Computed values

NaScTiO4 (Pnma) was studied in HSE06 hybrid DFT, where its calculated energy gap equals 4.24 eV.
La2ThSiTe3 (P212121) was studied in HSE06 hybrid DFT, where its calculated energy gap equals 0.40 eV.
Within HSE06 hybrid DFT, ZnBeS2 (P41212) is found to have a calculated energy gap of 4.59 eV.
Within r2SCAN+rVV10, SrB2O4 (Pbcn) is found to have a calculated energy gap of 5.63 eV.
In experiments on Ca3V2O8 (R3c), the optical gap is 3.55 eV (powder, UV-vis diffuse reflectance onset). Within HSE06 hybrid DFT, Ca3V2O8 (Fddd) is found to have a calculated energy gap of 4.88 eV.
In experiments on Ga0.8Al0.2N (alloy, P63mc), the optical gap is 3.88 eV (film, n-type, on sapphire, from transmission cut-off near 320 nm, nominal composition, optical transmission). Within HSE06 hybrid DFT, ordered Ga0.8Al0.2N (P-4m2) is found to have a calculated energy gap of 3.33 eV.
Cs2Ba3Ag18 (R-3m) was studied in r2SCAN+rVV10, where its calculated energy gap equals 0.00 eV.
Within HSE06 hybrid DFT, CaAg2MgF6 (P21/c) is found to have a calculated energy gap of 4.29 eV.
PtSc15Ge8Se32 (C2/m) was studied in r2SCANh, where its calculated energy gap equals 0.71 eV.
HfAuIn (F-43m) was studied in HSE06 hybrid DFT, where its calculated energy gap equals 0.59 eV.
In the lab, SnS (herzenbergite, Pnma) shows a band gap of 1.1 eV (indirect). SnS (P213) was studied in r2SCAN+rVV10, where its calculated energy gap equals 1.81 eV.
CaCu5-type YCo5 was studied in r2SCAN meta-GGA, where its calculated energy gap equals 0.00 eV.